{"compound": "MgCN2", "space_group": "R-3m, rhombohedral", "system": "Ta at the Mg position (Ta_Mg), sublattice concentration 1/16", "method": "r²SCAN", "lattice parameter a [Å]": 3.260, "unit-cell edge length c [Å]": 14.17, "average distance from the dopant site to its 6 nearest neighbors [Å]": 2.256, "volume change per atom [%]": 0.651}
{"compound": "In2AlAsSb2", "space_group": "I-4m2, tetragonal", "method": "r²SCAN", "lattice parameter a [Å]": 4.440, "unit-cell edge length c [Å]": 18.83}
{"compound": "Sc3S4", "space_group": "Cmmm, orthorhombic", "method": "r²SCAN", "lattice parameter a [Å]": 7.407, "cell parameter along the b axis [Å]": 10.26, "unit-cell edge length c [Å]": 3.686}
{"compound": "TiCo2Al3", "space_group": "P4/mmm, tetragonal", "method": "r²SCAN", "lattice parameter a [Å]": 2.810, "unit-cell edge length c [Å]": 9.737}
{"compound": "ε-InSe", "space_group": "P-6m2, hexagonal", "system": "Cd at the In position (Cd_In) (site 2 of 2), sublattice concentration 1/16", "method": "r2SCAN+D3(BJ)", "lattice parameter a [Å]": 4.046, "unit-cell edge length c [Å]": 16.53, "average distance from the dopant site to its 4 nearest neighbors [Å]": 2.668, "volume change per atom [%]": -0.908}
{"compound": "Fe3Al2Ge", "space_group": "P63/mmc, hexagonal", "system": "Cu at the Fe position (Cu_Fe), sublattice concentration 1/18", "method": "r²SCAN", "lattice parameter a [Å]": 4.879, "unit-cell edge length c [Å]": 7.553, "average distance from the dopant site to its 12 nearest neighbors [Å]": 2.635, "volume change per atom [%]": 0.178}
{"compound": "Pt2Al", "space_group": "Pnma, orthorhombic", "system": "Mn at the Pt position (Mn_Pt) (site 1 of 2), sublattice concentration 1/16", "method": "r²SCAN", "lattice parameter a [Å]": 5.406, "cell parameter along the b axis [Å]": 4.089, "unit-cell edge length c [Å]": 7.932, "average distance from the dopant site to its 13 nearest neighbors [Å]": 2.799, "volume change per atom [%]": 0.167}
{"compound": "Hf2FeIr2CuGa2", "space_group": "P-4m2, tetragonal", "method": "r²SCAN", "lattice parameter a [Å]": 4.396, "unit-cell edge length c [Å]": 6.229}
{"compound": "TiAuZnGa", "space_group": "Pmmm", "method": "r²SCAN", "lattice parameter a [Å]": 3.893, "cell parameter along the b axis [Å]": 3.909, "unit-cell edge length c [Å]": 4.108}
{"compound": "ScI3", "space_group": "R-3, rhombohedral", "expt.": "a = 7.135, c = 20.36 Å (BiI3 type), density 4.7 g/cm³", "method": "HSE06+D3", "lattice parameter a [Å]": 7.244, "unit-cell edge length c [Å]": 21.18, "ρ_calc [g/cm^3]": 4.405, "mean nearest-neighbor separation [Å]": 2.882, "average interlayer distance d [Å]": 7.061}
{"compound": "RuAl2", "space_group": "Fddd, orthorhombic", "expt.": "a = 8.011, b = 4.716, c = 8.788 Å (orthorhombic TiSi2 type, ceramic, powder XRD, on the paper's own axes)", "method": "r²SCAN", "lattice parameter a [Å]": 4.707, "cell parameter along the b axis [Å]": 7.979, "unit-cell edge length c [Å]": 8.783}
{"compound": "Bi3Sb3S2Te7", "space_group": "P1, triclinic", "method": "HSE06+D3", "lattice parameter a [Å]": 4.297, "cell parameter along the b axis [Å]": 10.58, "unit-cell edge length c [Å]": 11.17, "ρ_calc [g/cm^3]": 6.664, "mean nearest-neighbor separation [Å]": 2.832, "average interlayer distance d [Å]": 10.31}
{"compound": "ZrSiC2", "space_group": "P3m1", "method": "GGA-PBEsol", "lattice parameter a [Å]": 3.302, "unit-cell edge length c [Å]": 22.24}
{"compound": "Zn3In2Ge3N8", "space_group": "Pm, monoclinic", "system": "O at the N position (O_N) (site 2 of 8), sublattice concentration 1/16", "method": "r²SCAN", "lattice parameter a [Å]": 5.763, "cell parameter along the b axis [Å]": 3.265, "unit-cell edge length c [Å]": 10.74, "average distance from the dopant site to its 4 nearest neighbors [Å]": 2.114, "volume change per atom [%]": 1.536}
{"compound": "Ba2Au4AlGe3", "space_group": "P-4m2, tetragonal", "method": "r²SCAN", "lattice parameter a [Å]": 4.579, "unit-cell edge length c [Å]": 10.80}
{"compound": "NbMnPd14", "space_group": "P4/mmm, tetragonal", "method": "r²SCAN", "lattice parameter a [Å]": 5.551, "unit-cell edge length c [Å]": 7.796}
{"compound": "YSc5InN7", "space_group": "Cm, monoclinic", "method": "r²SCAN", "lattice parameter a [Å]": 10.23, "cell parameter along the b axis [Å]": 4.588, "unit-cell edge length c [Å]": 7.253}
{"compound": "HfCo2Ga", "space_group": "P63/mmc, hexagonal", "system": "W at the Hf position (W_Hf), x_W = 12.5%", "method": "r²SCAN", "lattice parameter a [Å]": 4.009, "unit-cell edge length c [Å]": 7.901, "average distance from the dopant site to its 14 nearest neighbors [Å]": 2.770, "volume change per atom [%]": -1.224}
{"compound": "Pb3SSeTe", "space_group": "P21/m, monoclinic", "method": "HSE", "lattice parameter a [Å]": 8.791, "cell parameter along the b axis [Å]": 4.389, "unit-cell edge length c [Å]": 11.07, "ρ_calc [g/cm^3]": 6.712, "mean nearest-neighbor separation [Å]": 2.857, "cell angle beta (conventional cell) [degrees]": 94.45}
{"compound": "TiTe", "space_group": "I41md, tetragonal", "method": "r²SCAN", "lattice parameter a [Å]": 3.651, "unit-cell edge length c [Å]": 12.73}
{"compound": "AuGeAs2", "space_group": "I-42d", "system": "Ga substituting for Au, 1 in 8", "method": "r²SCAN", "lattice parameter a [Å]": 5.817, "unit-cell edge length c [Å]": 11.19, "average distance from the dopant site to its 4 nearest neighbors [Å]": 2.509, "volume change per atom [%]": -0.221}
{"compound": "Mn5ZnGa4", "space_group": "P4/mmm", "system": "Ge substituting for Ga (site 1 of 2), 12.5% Ge", "method": "GGA-PBEsol", "lattice parameter a [Å]": 2.674, "unit-cell edge length c [Å]": 17.79, "average distance from the dopant site to its 12 nearest neighbors [Å]": 2.617, "volume change per atom [%]": 0.205}
{"compound": "TiRuGe", "space_group": "Pnma, orthorhombic", "system": "Si at the Ge position (Si_Ge), sublattice concentration 1/8", "method": "r²SCAN", "lattice parameter a [Å]": 6.111, "cell parameter along the b axis [Å]": 4.016, "unit-cell edge length c [Å]": 7.341, "average distance from the dopant site to its 9 nearest neighbors [Å]": 2.553, "volume change per atom [%]": -0.507}
{"compound": "In6SSe8", "space_group": "Cm, monoclinic", "method": "r2SCAN+D3(BJ)", "lattice parameter a [Å]": 6.949, "cell parameter along the b axis [Å]": 3.916, "unit-cell edge length c [Å]": 28.58}
{"compound": "La8SnBi4Te3", "space_group": "R-3m, rhombohedral", "method": "r²SCAN", "lattice parameter a [Å]": 9.337, "unit-cell edge length c [Å]": 22.82}
{"compound": "β-SrCN2", "space_group": "R-3m", "expt.": "a = 3.973, c = 15.028 Å (293 K, diffraction)", "method": "r²SCAN", "lattice parameter a [Å]": 3.972, "unit-cell edge length c [Å]": 15.10}
{"compound": "hexagonal WC", "space_group": "P-6m2", "system": "S substituting for C, 1 in 18", "method": "r²SCAN", "lattice parameter a [Å]": 2.932, "unit-cell edge length c [Å]": 2.853, "average distance from the dopant site to its 6 nearest neighbors [Å]": 2.305, "volume change per atom [%]": 1.989}
{"compound": "Sc3SiSe2", "space_group": "Immm, orthorhombic", "method": "r²SCAN", "lattice parameter a [Å]": 3.860, "cell parameter along the b axis [Å]": 5.443, "unit-cell edge length c [Å]": 11.71}
{"compound": "A15 Nb3Pt", "space_group": "Pm-3n, cubic", "system": "Ga at the Nb position (Ga_Nb), sublattice concentration 1/24", "method": "r²SCAN", "lattice parameter a [Å]": 5.163, "average distance from the dopant site to its 14 nearest neighbors [Å]": 2.996, "volume change per atom [%]": -0.448}
{"compound": "Nb4Al2CN", "space_group": "P-3m1, trigonal", "method": "r²SCAN", "lattice parameter a [Å]": 3.042, "unit-cell edge length c [Å]": 14.20}
{"compound": "Fe2CoAl4", "space_group": "I4/mmm, tetragonal", "system": "Sn at the Al position (Sn_Al), sublattice concentration 1/16", "method": "r²SCAN", "lattice parameter a [Å]": 5.659, "unit-cell edge length c [Å]": 5.703, "average distance from the dopant site to its 6 nearest neighbors [Å]": 2.497, "volume change per atom [%]": 1.824}
{"compound": "Pb3SnSeTe3", "space_group": "R3m, rhombohedral", "method": "r²SCAN", "lattice parameter a [Å]": 4.528}